According to r2SCAN+D3(BJ), CF₅NS₂ [P1̄] (under an applied pressure of 4 GPa) has a volume per atom of 12.2 Å3/atom. Measurements on CF5NS2 (P-1) at ambient pressure find a volume of 15.72 Å³/atom (diffraction). According to DFT (LDA), Ca2Cu2AsSb [P-6m2] has a volume per atom of 20.4 Å3/atom. At the DFT (LDA) level, Cs₂Na₂MgZnO₄ [C2] shows an electron effective mass m* of 0.32 m0. According to PBEsol+D3(BJ), La₃Au₃Bi₂SbH₃ [R3] has a direction-averaged hole mass m_h (harmonic mean) of 0.141 m0. At the DFT-PBEsol level, chromatite (calcium chromate) shows a volume per atom of 13.5 Å3/atom. Measurements on it find a volume of 13.89 Å³/atom (diffraction). According to hybrid DFT (HSE06), LuAu₂GaS₄ [I4̄] has a calculated bandgap energy of 1.74 eV. According to hybrid DFT (HSE06), KTlCu₂Br₃Cl [P1] has a calculated bandgap energy of 3.92 eV. According to MACE-MPA-0 (machine-learned potential), SrCa₅Te₆ [C2/m] (remark: without LO-TO splitting) has a highest Γ-point phonon frequency of 197 cm-1. At the PBEsol+U level, NiP2O6 [C2/m] shows a largest local magnetic moment (spin contribution) of 1.823 μB. According to rVV10, PbSnS₂ [Pmc2₁] has a formation energy of -0.65 eV per atom. At the DFT-PBEsol level, Lu₂AlInO₆ [P2₁/c] shows a volume per atom of 11.2 Å3/atom. According to RPA@r2SCAN, Fe3RuSi4 [Im-3m] has a formation energy of -0.32 eV per atom.